Task: estimate the GGA-PBEsol result for MgSnSe2 (P4/mmm).
Answer: volume 23.7 Å³/atom

Task: estimate the HSE result for CaZn2O3 (Immm).
Answer: volume 11.6 Å³/atom

Task: estimate the GGA-PBEsol result for Ba2FeTaO6 (P4/mmm) (+1.6% isotropic strain within the (001) plane) (remark: not the ground state).
Answer: volume 13.3 Å³/atom

Q: What does r²SCAN give for Co4Al3Ni3 (P3m1)?
A: The volume is 11.7 Å³/atom.

Task: estimate the rVV10 result for C12H4Br4O2 (P21/c) (at 6 GPa).
Answer: volume 11.8 Å³/atom
As measured, C12H4Br4O2 (P21/c) at ambient pressure has a volume of 14.55 Å³/atom (100 K, diffraction).

Task: estimate the GGA-PBEsol result for ordered Cu2Zn0.5Hg0.5GeSSe3 (Cm).
Answer: volume 21.3 Å³/atom

Task: estimate the LDA result for GaBP2 (P3m1) (-0.8% isotropic strain within the (11-20) plane).
Answer: volume 15.3 Å³/atom

Q: What does rVV10 give for PbS2 (P21/c)?
A: The volume is 26.6 Å³/atom.

Task: estimate the rVV10 result for CsCl-type NpAs (Pm-3m).
Answer: volume 22.4 Å³/atom
Measurements on NpAs (Fm-3m) find a volume of 24.67 Å³/atom (diffraction).

Task: estimate the GGA-PBEsol result for Zr9Pd11 (I4/m) (at 4 GPa).
Answer: volume 17.5 Å³/atom

Task: estimate the PET-MAD-S 1.6 (machine-learned potential) result for BaSiCl6 (Fm-3m).
Answer: volume 36.1 Å³/atom

Task: estimate the r²SCAN result for rhombohedral perovskite LaCuO3 (+2% axial strain in the [11-20] direction).
Answer: volume 11.5 Å³/atom
When unstrained LaCuO3 (R-3c) is measured, the volume is 11.54 Å³/atom (diffraction).

Q: What does GGA-PBEsol give for Mg2TiSiN4 (Pmc21)?
A: The volume is 11.4 Å³/atom.

Task: estimate the PET-OMat-S (machine-learned potential) result for RhCo2Ni8 (C2/m) (-1.6% isotropic strain within the (010) plane).
Answer: volume 11.0 Å³/atom

Q: What does MACE-MPA-0 (machine-learned potential) give for BaSb4O6 (P4/mmm)?
A: The volume is 16.5 Å³/atom.

Q: What does MACE-MPA-0 (machine-learned potential) give for B5N3As2 (Cm) (-2% biaxial strain in the (001) plane) (remark: doubtful: it relaxed to a cell whose proportions differ from the given one's by over 8%)?
A: The volume is 8.5 Å³/atom.

Task: estimate the GGA-PBEsol result for HfCoSi (Pnma) (-2.4% biaxial strain in the (001) plane).
Answer: volume 13.7 Å³/atom

Task: estimate the r²SCAN result for TaC (P63/mmc) (initial structure: wurtzite).
Answer: volume 13.1 Å³/atom
When TaC (Fm-3m) is measured, the volume is 11.04 Å³/atom (diffraction).

Task: estimate the PET-MAD-S 1.6 (machine-learned potential) result for Ba2IrO4 (I4/mmm) (-0.8% isotropic strain within the (100) plane).
Answer: volume 15.2 Å³/atom

Task: estimate the HSE result for Mn3Al3SiGe2 (Fmm2).
Answer: volume 12.3 Å³/atom

Q: What does HSE12s give for ordered Mg0.5Hg0.5MnTe2 (R3m) (remark: not the ground state)?
A: The volume is 34.0 Å³/atom.

Task: estimate the r²SCAN result for Ba3V2O7 (I4/mmm) (spins alternating (110) planes).
Answer: volume 13.7 Å³/atom

Q: What does vdW-DF-cx give for Sr2CdSb2 (Cmc21)?
A: The volume is 32.9 Å³/atom.

Task: estimate the WC result for TaIrCuIn (F-43m).
Answer: volume 15.8 Å³/atom